Simulation summary

r²SCAN+rVV10 gives SnO (tin(II) oxide) [Pmn2_1] a crystallographic density Dx of 5.88 g/cm^3, an energy relative to competing phases of 130 meV per atom and a cohesive energy per atom of 4.49 eV atom⁻¹. In the lab, SnO (P4/nmm) shows a cohesive energy of 837.1 kJ/mol (enthalpy of atomisation at 298.15 K). In the lab, SnO (tetragonal, PbO (red) type, P4/nmm) shows a density of 6.4 g/cm³ (X-ray).
r²SCAN gives CeRu4Si4 [I4/mmm] an atomic volume of 14.9 Å³ per atom.
HSE06+D3 gives MgB2O3F(OH) [P21/c] an atomic volume of 7.5 Å³ per atom.
r²SCAN gives orthorhombic barium silicide [Pnma] a ΔHf of -0.46 eV atom⁻¹. As measured, it has a formation enthalpy of -140 kJ/mol (powder, Knudsen effusion vapour pressures).